Experiment gives WS2 (R3m) an ionisation energy of 5.74 eV (film, 1 layer).
Task: estimate the rev-vdW-DF2 result for a sheet of 3R-WS2 (R3m) (5 layers) (remark: doubtful).
Answer: ionization energy 5.12 eV

Q: What does rigid-ion Morse (force field) give for TiSiO₄ (#31)?
A: The volume is 9.4 Å³ per atom.

Q: What does DFT (PBE) give for the (11-20) surface of Al2AsSb (R3m) (10.6 Å film)?
A: The computed smallest direct gap is 1.036 eV.

Task: estimate the r2SCAN meta-GGA result for neutral Sn on the Nb site in A15 Nb₃Sn (#223) (32-atom cell) (remark: doubtful: the average over energy may be far from the value at the Fermi level itself, and can even change the other way).
Answer: density of states within about 0.4 eV of the Fermi level 0.777 states/eV per atom

Task: estimate the r2SCAN meta-GGA result for a (100)-oriented AlPS₄ surface (#82) (8.3 Å film) (remark: doubtful: it includes the strain energy of another functional's geometry).
Answer: surface energy 0.40 J/m²

Task: estimate the PBE+D3 result for a (112̄0)-oriented NaLuS₂ surface (#166) (3.8 Å film).
Answer: electron affinity 2.40 eV

Task: estimate the r2SCAN meta-GGA result for the (110) surface of WMoGe2Si2 (C2/m) (6.0 Å film).
Answer: work function 4.98 eV

Task: estimate the DFT (PBE) result for a (111)-oriented α-CaF₂ surface (6.2 Å film).
Answer: electron affinity 0.65 eV

Q: What does DFT (PBEsol) give for the (11-20) surface of Cs2TiCl3Br3 (R3m) (14.8 Å film)?
A: The mean distance to the nearest neighbour is 2.662 Å, the distance between the film's outermost nuclei is 14.57 Å and the shortest distance between two atoms is 2.285 Å.

Q: What does DFT (PBE) give for a neutral La-on-Y antisite in LaYNi2C4 (Pmm2) (32-atom cell, from the pure elements)?
A: The formation energy is 0.25 eV.

Experimentally, Cr (bcc, Im-3m) has a mean surface energy of 2.2 J/m².
Task: estimate the r²SCAN+rVV10 result for the (111) surface of Cr (Im-3m) (4.9 Å film).
Answer: surface energy 4.14 J/m²

Task: estimate the PW91 result for a (100)-oriented PbSi₂C₃ surface (#44) (6.5 Å film).
Answer: computed band gap 0.26 eV

Task: estimate the DFT (PBE) result for a (101)-oriented C16 Zr₂Ni surface (#140) (8.2 Å film).
Answer: surface energy 1.74 J/m²

Q: What does SCAN give for I incorporated on the Te sublattice (site 2 of 4) in NbW₃Se₂S₂Te₄ (#6) (25% I) (remark: doubtful: the average over energy may be far from the value at the Fermi level itself, and can even change the other way)?
A: The density of states within about 0.4 eV of the Fermi level is 0.407 states/eV per atom.

Task: estimate the DFT-LDA result for the neutral F interstitial in cassiterite (SnO₂) (24-atom cell, O-rich).
Answer: formation energy 0.35 eV

Task: estimate the DFT (PBE) result for Rb incorporated on the K sublattice (site 4 of 4) in K₆Cl₅Br (#10) (1 in 12).
Answer: lattice constant a 7.921 Å, lattice constant b 4.569 Å, lattice constant c 11.20 Å, mean distance from the doped site to its 6 nearest neighbours 3.305 Å and change in volume per atom 1.262 %